Calculated properties

compound & symmetry & case & theory & remark & result & lab value \\
\hline
rhombohedral N$_{5}$Nb$_{2}$Ta$_{2}$Ti & R$\bar{3}$m, no. 166 & - & PET-OMat-S (machine-learned potential) & without LO-TO splitting & highest zone-center phonon frequency 518 cm-1 & - \\
tetragonal GaSb (gallium antimonide) & P4/mmm, no. 123 & - & r2SCAN & - & formation energy 0.20 eV/atom & GaSb (F-43m): formation enthalpy = -45.91 kJ/mol, or -0.2379 eV/atom (298 K, tin solution calorimetry) \\
rhombohedral aluminum carbide & R$\bar{3}$m, no. 166 & uniaxial strain ∥ [0001]: +3% & PBEsol & - & lattice constant a 3.327 Å; lattice constant c 25.74 Å; density 2.906 g/cm³; mean distance to the nearest neighbour 1.987 Å; shortest distance from C to its first shell of neighbours 1.954 Å; longest distance from C to its first shell of neighbours 2.251 Å & unstrained Al4C3 (R-3m): a = 3.33, c = 24.89 Å (X-ray diffraction); unstrained Al4C3 (hexagonal, R-3m): density = 2.95 g/cm³ (298 K) \\
VMoS2Se2 & P-6m2 & +0.8% biaxial strain in the (0001) plane & PBE+D3(BJ) & - & volume 18.4 Å³/atom & - \\
monoclinic Ge$_{6}$Si$_{5}$Sn & C2, no. 5 & - & PBEsol & - & volume 22.4 Å³/atom & - \\
monoclinic Cd$_{2}$MgTe$_{4}$Zn & Pm, no. 6 & under 3 GPa pressure & PBEsol & - & volume 30.4 Å³/atom & - \\
Mo3CrS4Se4 & P3m1 & -1.6% uniaxial strain along [11-20] & rVV10 & - & lattice constant a 3.255 Å; lattice constant c 25.49 Å; density 5.623 g/cm³; mean distance to the nearest neighbour 2.457 Å; shortest distance from Mo to its first shell of neighbours 2.427 Å; longest distance from Mo to its first shell of neighbours 2.563 Å & - \\
orthorhombic Co$_{7}$Fe$_{2}$MnPt$_{2}$ & Pmm2, no. 25 & +4.5% shear deformation between [100] and [010] & PBE & - & density of states within about 0.4 eV of the Fermi level 1.115 states/eV per atom; spin polarisation near the Fermi level -47.23 %; largest spin moment on one atom 3.291 μB; energy relative to the unstrained cell 9.025 meV/atom; shear stress 5.143 GPa & - \\
PbC3 & P-4m2 & on the lattice of GeC3 & PBE & - & mean distance to the nearest neighbour 1.695 Å; mean distance from the Pb site to its 4 nearest neighbours 2.044 Å & - \\
rhombohedral Al$_{2}$C$_{3}$Si$_{2}$Ta$_{3}$ & R3m, no. 160 & - & PBEsol & - & volume 12.8 Å³/atom & - \\
trigonal BiI$_{3}$ (bismuth triiodide) & P$\bar{3}$, no. 147 & +2.4% (0001) biaxial strain & PET-OMAD-S+D3(BJ) (machine-learned potential) & - & energy relative to the unstrained cell 3.643 meV/atom; mean in-plane stress, positive in tension 0.558 GPa & - \\
trigonal Ga$_{3}$InSe$_{3}$Te & P3m1, no. 156 & - & PET-OMAD-S+D3(BJ) (machine-learned potential) & - & lowest optical phonon at the zone centre (negative if imaginary) 22.63 cm⁻¹ & - \\
ZrCu3O4 & P2/m & at 1.5 GPa & HSE06 & - & net magnetic moment 0.12 μB/atom & - \\
tetragonal CuNiTi & I4mm, no. 107 & uniaxial strain ∥ [110]: -1% & LDA & - & volume 12.0 Å³/atom & - \\
monoclinic C$_{4}$Ge$_{2}$Si$_{5}$Sn & Cm, no. 8 & - & LDA & doubtful: it includes the strain energy of another functional's geometry & formation energy 0.38 eV/atom & - \\
trigonal ordered Zn$_{0.5}$Cd$_{0.5}$Se & P3m1, no. 156 & +3.6% (0001) biaxial strain & PBE & - & lattice constant a 4.349 Å; lattice constant c 13.55 Å; density 5.022 g/cm³; mean distance to the nearest neighbour 2.572 Å; shortest distance from Zn to its first shell of neighbours 2.486 Å; longest distance from Zn to its first shell of neighbours 2.607 Å & - \\
cubic IrSi (iridium monosilicide) & P2$_{1}$3, no. 198 & - & SevenNet-0 (machine-learned potential) & - & lowest optical phonon at the zone centre (negative if imaginary) 91.12 cm⁻¹ & - \\
monoclinic B$_{2}$Nb$_{2}$O$_{7}$S & Cm, no. 8 & -1% (010) biaxial strain & PBEsol & - & lattice constant a 8.537 Å; lattice constant b 6.283 Å; lattice constant c 5.546 Å; density 4.944 g/cm³; mean distance to the nearest neighbour 1.595 Å; shortest distance from S to its first shell of neighbours 1.875 Å & - \\
monoclinic O$_{10}$P$_{4}$SbTa & Pc, no. 7 & - & PBE & - & volume 15.4 Å³/atom & - \\
wurtzite aluminum phosphide & P6$_{3}$mc, no. 186 & +2% (0001) biaxial strain & PBEsol & - & energy relative to the unstrained cell 9.306 meV/atom; mean in-plane stress, positive in tension 3.567 GPa & - \\
Pt2Pd2SiGe3 & Pm & - & r2SCAN & doubtful: it includes the strain energy of another functional's geometry & formation energy -0.50 eV/atom & - \\
Cs2AgSbBr6 double perovskite & Fm-3m & -1% biaxial strain in the (001) plane & PET-OMat-S (machine-learned potential) & - & volume 36.5 Å³/atom & - \\
monoclinic ordered Sc$_{0.5}$In$_{0.5}$N & Cm, no. 8 & - & r2SCAN & - & hole mass (harmonic mean over directions) 0.656 m_e & - \\
rock-salt sodium bromide & - & under 3 GPa pressure & r2SCAN & - & hole mass (harmonic mean over directions) 0.928 m_e; melting point 1447 K & NaBr (NaCl type, Fm-3m) at ambient pressure: melting point = 747 °C \\